{"formula": "Sc3N2", "sg": "R-3m, rhombohedral", "xc": "DFT (r2SCAN)", "volume [A^3/atom]": 14.2}
{"formula": "ErMo6S8", "sg": "R-3", "xc": "DFT (r2SCAN)", "volume [A^3/atom]": 18.1}
{"formula": "Dy2Pd2Pb", "sg": "P4/mbm, tetragonal", "xc": "DFT (r2SCAN)", "volume [A^3/atom]": 22.1, "experiment": "volume 21.96 Å³/atom (diffraction)"}
{"formula": "Ca2MgSn", "sg": "P4/mmm, tetragonal", "xc": "DFT (r2SCAN)", "volume [A^3/atom]": 28.4}
{"formula": "Mg5AgAu6", "sg": "Immm, orthorhombic", "xc": "DFT (r2SCAN)", "volume [A^3/atom]": 17.5}
{"formula": "Cu2TiF8", "sg": "C2/m, monoclinic", "xc": "r2SCAN+U", "volume [A^3/atom]": 11.8}
{"formula": "K2MgNp3O12", "sg": "C2/m, monoclinic", "xc": "DFT (r2SCAN)", "volume [A^3/atom]": 17.5}
{"formula": "Ta7W", "sg": "R-3m, rhombohedral", "xc": "DFT (r2SCAN)", "volume [A^3/atom]": 17.7}
{"formula": "LaCuI", "sg": "P-3m1, trigonal", "xc": "r2SCAN+rVV10", "volume [A^3/atom]": 30.5}
{"formula": "CaBe2Ge2-type HoIr2Si2", "xc": "DFT (r2SCAN)", "volume [A^3/atom]": 16.4}
{"formula": "RbLiLa2Se4", "sg": "Cmcm, orthorhombic", "xc": "r2SCAN+rVV10", "volume [A^3/atom]": 30.0}
{"formula": "YPt5", "sg": "P6/mmm", "xc": "DFT (r2SCAN)", "volume [A^3/atom]": 18.0}
{"formula": "Hg2Mo2O7", "sg": "P-1, triclinic", "xc": "DFT (r2SCAN)", "volume [A^3/atom]": 15.1}
{"formula": "HfNbZn6", "sg": "P4/mmm, tetragonal", "xc": "DFT (r2SCAN)", "volume [A^3/atom]": 15.4}
{"formula": "YZr2Zn", "sg": "Immm, orthorhombic", "xc": "DFT (r2SCAN)", "volume [A^3/atom]": 23.0}
{"formula": "RaMg2S3", "sg": "Immm, orthorhombic", "xc": "DFT (r2SCAN)", "volume [A^3/atom]": 23.9}